Ag₂CdSiS₄ in Pmn2₁, (010) biaxial strain, ε = -2.4%
functional: r²SCAN
static relative permittivity: 9

Zr₂Ge in P4/nmm
functional: HSE
average DOS within approximately ±0.2 eV of the Fermi level: 0.527 states/eV per atom
shear modulus (VRH average): 60.45 GPa
modulus of elasticity (Hill average): 155.6 GPa
elastic modulus C11: 162.3 GPa
elastic modulus C12: 104.0 GPa
elastic modulus C13: 73.09 GPa

CuO in P4₂/mmc
functional: LDA (VWN)
calculated bandgap: 0.0 eV

Ba₃InO in Pm3̄m, (001) biaxial strain, ε = +1%
functional: r²SCAN
ρ_0 × λ (∥ c): 16.59 10⁻¹⁶ Ω m²
strain energy: 1.122 meV atom⁻¹
average in-plane stress (σ_xx + σ_yy)/2 (tensile > 0): 0.500 GPa

Ir₂Si in Fm3̄m
functional: LDA
K_0: 288 GPa

Ca₂HfZrSb₂P₂ in P2/m
functional: GGA-PBEsol
formation energy: -0.9 eV atom⁻¹

Cu2Sb-type MnAlGe in P4/nmm, -1% biaxial strain in the (110) plane
functional: HSE12
calculated bandgap: 0.0 eV
measured: unstrained MnAlGe (P4/nmm): band gap = 0 eV (metallic, no gap)

TiNbMo₆ in Amm2
functional: GGA-PBEsol
average DOS within approximately ±0.2 eV of the Fermi level: 0.579 states/eV per atom
shear modulus (VRH average): 100.1 GPa
modulus of elasticity (Hill average): 264.4 GPa
ν (Hill average): 0.321
isotropic aggregate V_P: 6.294 km s⁻¹
transverse sound velocity v_t of the polycrystalline aggregate: 3.233 km s⁻¹